DFT results

Task: estimate the DFT-PBEsol result for a (1 1 0)-oriented AgMgP surface [F-43m, No. 216] (10.7 Å film).
Answer: work function 4.1 eV

Q: What does HSEsol give for a (0 1 0)-oriented Ag2Sr2Ge surface [C2/c, No. 15] (11.9 Å film)?
A: The work function is 3.0 eV.

Q: What does DFT-PBEsol give for the (10-10) surface of TaAl [P63/mmc] (12.6 Å film)?
A: The work function is 4.4 eV.

Task: estimate the DFT-r2SCAN result for a (1 1 0)-oriented InRh3Mg2 surface [P4/mmm, No. 123] (8.9 Å film).
Answer: work function 4.4 eV

Q: What does HISS give for the (100) surface of ScAl2Si [I-4m2] (5.8 Å film)?
A: The work function is 3.8 eV.

Task: estimate the WC result for a film, in (100) orientation, of ZnHfMg (about 8 Å thick, with Ca for the outermost Mg).
Answer: work function 2.2 eV

Task: estimate the optB88-vdW result for the (110) surface of Pt2Au [I4/mmm] (7.9 Å film).
Answer: work function 5.9 eV

Task: estimate the DFT-r2SCAN result for a (1 1 0)-oriented CaSr2 surface [I4/mmm, No. 139] (11.6 Å film).
Answer: work function 2.6 eV

Q: What does r2SCAN+rVV10 give for a (10-10)-oriented Pd2Co3Fe surface [P-3m1, No. 164] (4.5 Å film)?
A: The work function is 4.7 eV.

Task: estimate the HISS result for a film, in (010) orientation, of diniobium carbide (Nb2C) (about 8 Å thick, with V for the outermost Nb).
Answer: work function 3.7 eV

Q: What does DFT-r2SCAN give for a (1 1 0)-oriented Pd3Se surface [Cmcm, No. 63] (13.6 Å film)?
A: The work function is 4.9 eV.

Q: What does DFT-HSE06 give for a (1 1 0)-oriented MoTa3N4 surface [P2/m, No. 10] (10.0 Å film)?
A: The work function is 4.3 eV.

Task: estimate the r2SCAN+SOC result for the (001) surface of Au2Ag [I4/mmm] (12.3 Å film).
Answer: work function 5.0 eV

Task: estimate the N12 result for a (1 0 1)-oriented AlRu3Ti2 surface [P4/mmm, No. 123] (8.6 Å film).
Answer: work function 3.3 eV

Task: estimate the optB88-vdW result for the (100) surface of LaPtPdAl2 [P4/nmm] (8.7 Å film).
Answer: work function 4.0 eV

Task: estimate the r2SCAN+SOC result for the (1 1 1) surface plane of niobium (Nb) [Fd-3m, No. 227] (11.0 Å film).
Answer: work function 4.2 eV
Experimentally, Nb (Im-3m) has a work function of 4.08 eV ((111) face).